Computed values

r²SCAN gives Ge substituting for Si (4-fold site) in IrNiSi4 (space group R-3m) (1 in 16) a near-Fermi-level density of states (DOS, window half-width ≈ 0.4 eV) of 0.226 states/eV per atom.

HSE gives Al substituting for Ga (site 6 of 7) in InGa7PSb7 (space group Cm) (1 in 14) a calculated largest energy gap near the Fermi level of 0.793 eV and a calculated HOMO-LUMO energy gap ΔEHL of 0.793 eV.

r²SCAN gives GeSi3C3Sn (space group Pm) a near-Fermi-level density of states (DOS, window half-width ≈ 0.4 eV) of 0.069 states/eV per atom.

SevenNet-0 (machine-learned potential) gives MgHfNiCu (space group No. 216) a lowest q = 0 optical phonon frequency ν_opt (minus sign if imaginary) of 108.4 cm⁻¹.

r²SCAN+rVV10 predicts that a Co_Hf center in hafnium trisulfide (space group No. 11) (1 in 8) has a calculated largest energy gap near the Fermi level of 0.419 eV and a calculated HOMO-LUMO energy gap ΔEHL of 0.215 eV. In experiments on undoped HfS3 (P21/m), the band gap is 1.95 eV.

sX-LDA predicts that a Sr2HgAsSb(100) slab (space group No. 36) (9.2 Å film) has an IP of 4.6 eV.

r²SCAN predicts that the (110) surface of Ta2Nb5 (space group I4/mmm) (6.9 Å film) has a near-Fermi-level density of states (DOS, window half-width ≈ 0.2 eV) of 1.231 states/eV per atom.

HLE17 gives Ca4MoW2SeO16 (space group No. 3) an orientationally averaged effective hole mass (harmonic average) of 3.051 m_0.

PET-OMat-S (machine-learned potential) gives a neutral Ta-on-Ge antisite (site 1 of 4) in Ta9VGe6 (space group Amm2) (32-atom cell, from the pure elements) a formation enthalpy of 2.0 eV.

r²SCAN+D3(BJ) predicts that a N_S center (site 2 of 2) in Pt3S2Se2Te2 (space group No. 156) (1 in 8) has a ΔE_sub of 3.5 eV.

HSE predicts that a neutral V_Pb center in Sr3PbTe4 (space group No. 47) (32-atom cell) has a calculated largest energy gap near the Fermi level of 1.594 eV, a net spin magnetic moment per cell of 2 μB and a highest spin moment of any atom of 0.374 μB.

HISS predicts that a slab model of the (10-10) surface of Cu7Zn2 (about 12 Å thick, with Au for the outermost Cu) has a near-Fermi-level density of states (DOS, window half-width ≈ 0.2 eV) of 0.215 states/eV per atom.

HSE predicts that an ilmenite-type zinc metagermanate(10-11) slab (4.1 Å film) has a surface energy γ of 0.8 J m-2.

r²SCAN+rVV10 predicts that a Mn_Fe center in FeAl6 (space group No. 63) (1 in 4) has a ΔE_sub of 0.0 eV.

PBEsol+D3 gives Si substituting for Ga (site 4 of 5) in Ga5AlP2As4 (space group Pmm2) (1 in 10) (remark: doubtful: it includes the strain energy of another functional's geometry) a ΔE_sub of 1.3 eV.

DFT-LDA predicts that TaNb3N4O4 (space group C2) has a calculated band gap of 1.1 eV.